First-principles data

We ran DFT-HSE06 on SrGeIrO6 (space group P312) and found that its formation energy is -1.54 eV per atom.

We ran the free ion's multiplets on SmCuP2 (space group I4/mmm) and found that its free f ion's effective moment at 300 K is 1.6 μB.

When perovskite RbMnF3 (space group Pm-3m) is calculated with DFT-r2SCAN, the density is 4.32 g/cm³, the energy above competing phases is -36 meV/atom and the cohesive energy is 4.33 eV/atom. Measurements on it find a density of 4.3 g/cm³ (298 K, X-ray density).

When CsPb2ScO6 (space group C2/m) is calculated with r2SCAN+rVV10, the shear modulus is 21.4 GPa and the Young's modulus is 55.9 GPa.

We ran r2SCAN+rVV10 on As2O3 (space group P21) and found that its calculated band gap is 3.63 eV. In experiments on As2O3 (monoclinic, P21/c), the band gap is 4.0 eV.

We ran DFT-r2SCAN on Sr2NiH2O2 (space group I4/mmm) and found that its volume is 12.0 Å³ per atom.

We ran DFT-r2SCAN on SrN2 (space group I4/mmm) and found that its largest atomic moment is 0.27 μB, its magnetisation is 0.00 T and its lead of parallel spins over the best other order is -65 meV per magnetic atom.

When O'3-NaNiO2 is calculated with r2SCAN+U+rVV10, the largest atomic moment is 0.99 μB, the magnetisation is 0.00 T and the lead of parallel spins over the best other order is -4 meV per magnetic atom. In experiments on it, the ordered moment is 1 μB (monoclinic Jahn-Teller distorted layered structure, powder, for Ni, neutron diffraction).

When RaBaFe4O8 (space group P312) is calculated with r2SCAN+U, the lead of the best altermagnetic order over the best other is 52.0 meV per magnetic atom and the largest altermagnetic splitting is 0.06 eV.

We ran DFT-r2SCAN on LiUNbO6 (space group P21/c) and found that its volume is 13.6 Å³ per atom.

When Cs2NbSBr5 (space group I4mm) is calculated with DFT-r2SCAN, the volume is 35.2 Å³ per atom.

We ran DFT-HSE06 on Cs2AgYBr6 (space group Fm-3m) and found that its calculated least direct gap is 4.90 eV, its density is 4.28 g/cm³ and its energy above competing phases is 1 meV/atom.

We ran DFT-r2SCAN on CsRbPa2Se6 (space group Amm2) and found that its magnetic moment is 0.00 μB per atom.

When NbTcO4 (space group I41md) is calculated with DFT-r2SCAN, the formation energy is -2.30 eV per atom.

We ran DFT-r2SCAN on RhSn (space group Pm-3m) and found that its magnetic moment is 0.00 μB per atom.

When RbSrCl3 (space group Pnma) is calculated with DFT-r2SCAN, the density is 2.77 g/cm³, the energy above competing phases is 15 meV/atom and the cohesive energy is 3.89 eV/atom.